At the r2SCAN meta-GGA level, Ba3Ti2SnO9 [Cmm2] (+1.2% uniaxial strain along [010]) shows a volume of 13.5 Å³/atom. At the optB86b-vdW level, AlCu [Pm-3m] (at 2 GPa) shows a volume of 13.0 Å³/atom. As measured, AlCu (C2/m) at ambient pressure has a volume of 14.03 Å³/atom (diffraction). According to DFT (PBEsol), Hf3Nb3C2N4 [C2/m] has a volume of 11.1 Å³/atom. At the DFT (PBE) level, InLiO [P4/mmm] shows a volume of 13.9 Å³/atom. At the PBE+D3(BJ) level, WMo2TiSe8 [P-6m2] shows a volume of 20.0 Å³/atom. According to MS2, Li [Im-3m] (remark: doubtful: the k-mesh, or the interpolation on it, may be too coarse) has a volume of 20.2 Å³/atom. In experiments on Li (Im-3m), the volume is 21.63 Å³/atom (293 K, diffraction). According to DFT-LDA, GeSiS2Se2 [C2] (C2 order with 67% unlike pairs) has a volume of 23.1 Å³/atom. At the PBE+D3(BJ) level, romarchite (SnO) (+1.2% biaxial strain in the (001) plane) shows a volume of 17.8 Å³/atom. Experiment gives unstrained SnO (P4/nmm) a volume of 17.48 Å³/atom (diffraction).